{"formula": "ThTc2Si2", "sg": "I4/mmm", "xc": "DFT-r2SCAN", "bulk elastic modulus [GPa]": 157}
{"formula": "Y2PdSn", "sg": "P2_1/m", "xc": "r2SCAN+rVV10", "bulk elastic modulus [GPa]": 79}
{"formula": "ScZr3N4", "sg": "C2/m", "xc": "DFT-r2SCAN", "bulk elastic modulus [GPa]": 251}
{"formula": "Cu2MgSnTe4", "sg": "I-42m", "xc": "r2SCAN+rVV10", "bulk elastic modulus [GPa]": 50}
{"formula": "Ca3Al2Ge2", "sg": "Immm", "xc": "DFT-r2SCAN", "bulk elastic modulus [GPa]": 51}
{"formula": "Y13Co2", "sg": "C2/m", "xc": "DFT-r2SCAN", "bulk elastic modulus [GPa]": 42}
{"formula": "Li4BeF6", "sg": "Cc", "xc": "DFT-r2SCAN", "bulk elastic modulus [GPa]": 39}
{"formula": "ordered Sn0.25Ge0.75Te", "sg": "Pm-3m", "xc": "r2SCAN+rVV10", "bulk elastic modulus [GPa]": 53, "measured": "Sn0.25Ge0.75Te (alloy, R3m): bulk modulus 34 GPa (resonant ultrasound spectroscopy at room temperature)"}
{"formula": "BaHBr", "sg": "P4/nmm", "xc": "DFT-r2SCAN", "bulk elastic modulus [GPa]": 32}
{"formula": "Gd3MoO7", "sg": "P2_12_12_1", "xc": "r2SCAN+U", "bulk elastic modulus [GPa]": 125}
{"formula": "Hf6FeGa2", "sg": "P-62m", "xc": "DFT-r2SCAN", "bulk elastic modulus [GPa]": 119}
{"formula": "Ba6Y2Al4O15", "sg": "P2/c", "xc": "DFT-r2SCAN", "bulk elastic modulus [GPa]": 104, "measured": "Ba6Y2Al4O15 (phase not stated): bulk modulus 89.8 GPa (ceramic)"}
{"formula": "FeB-type MnB", "sg": "Pnma", "xc": "DFT-r2SCAN", "bulk elastic modulus [GPa]": 272}
{"formula": "AgCdAlTe3", "sg": "C222_1", "xc": "r2SCAN+rVV10", "bulk elastic modulus [GPa]": 47}
{"formula": "rock-salt RbBr", "sg": "Fm-3m", "xc": "DFT-r2SCAN", "bulk elastic modulus [GPa]": 14, "measured": "bulk modulus 13 GPa (NaCl structure, 298 K, adiabatic)"}
{"formula": "Cd2GeSiP4", "sg": "I-4", "xc": "DFT-r2SCAN", "bulk elastic modulus [GPa]": 78}